Crystal & Symmetry & Functional & Result & experiment \\
\hline
Na2InHf2N4F & R-3m & HSE06 hybrid DFT & calculated direct band gap 3.94 eV; ρ 7.83 g cm⁻³; energy relative to the most stable decomposition products 77 meV per atom & - \\
Cu$_{2}$Ga$_{2}$Se$_{3}$S & C2 & r2SCAN meta-GGA & calculated direct band gap 0.73 eV & CuGaS0.5Se1.5 (alloy, I-42d): band gap = 1.87 eV (experimental value quoted from Samanta) \\
Ba3GeO & Pnma & HSE06 hybrid DFT & calculated direct band gap 0.64 eV; calculated SOC-corrected band gap 0.63 eV & optical gap = 0.58 eV (at an unstated temperature, by diffuse reflectance, on a polycrystal), band gap = 0.58 eV (orthorhombic inverse perovskite, ceramic, 300 K, diffuse reflectance) \\
AgZn$_{2}$AlO$_{4}$ & I-42m & HSE06 hybrid DFT & calculated direct band gap 2.38 eV; ρ 5.59 g cm⁻³; energy relative to the most stable decomposition products 87 meV per atom & - \\